| Compound | Symmetry | System | Theory | Remark | Result | experiment |
|---|---|---|---|---|---|---|
| RbMgTlF4 | #107 | - | r²SCAN+D4 | - | calculated smallest direct gap 4.638 eV | - |
| ordered Sc0.75In0.25N | #47 | - | HSE06 | - | calculated smallest direct gap 1.814 eV | - |
| In5PAs4 | I-4m2 | - | HSEsol | - | calculated smallest direct gap 0.407 eV | - |
| BaSnF6 | #166 | - | HSE06 | - | calculated smallest direct gap 7.506 eV | - |
| ordered Li2Te0.5Se0.5S2 | #12 | - | DD-RSH-CAM | - | calculated smallest direct gap 2.198 eV | - |
| ordered W0.5Mo0.5S2 | #187 | +3% (0001) biaxial strain | GFN1-xTB (tight binding) | doubtful: it relaxed to a cell whose proportions differ from the given one's by over 8% | calculated smallest direct gap 0.826 eV | unstrained W0.5Mo0.5S2 (alloy, P63/mmc): smallest direct gap 1.92 eV (80 K, reflectance) |
| ordered Ge0.125Si0.875C | #115 | - | DD-RSH-CAM | - | calculated smallest direct gap 2.479 eV | - |
| Li3Lu2ScPt3Sn3 | #44 | - | PBE0-1/3+SOC | - | calculated smallest direct gap 2.106 eV | - |
| Mg2CdZn2Se5 | R3m | +0.5% biaxial strain in the (0001) plane | HSE06 | - | calculated smallest direct gap 2.189 eV | - |
| ScTlSnBr6 | #149 | - | SCAN0 | - | calculated smallest direct gap 4.607 eV | - |
| Rb2SrCd2S4 | C2/m | +2% biaxial strain in the (001) plane, other dimensions held | HSE06 | - | calculated smallest direct gap 2.685 eV | - |
| chalcopyrite CdSnAs2 | I-42d | -0.5% biaxial strain in the (100) plane | HSE06 | - | calculated smallest direct gap 0.290 eV; energy relative to the unstrained cell 0.375 meV/atom; mean in-plane stress, positive in tension -0.380 GPa | unstrained CdSnAs2 (I-42d): band gap 0.26 eV |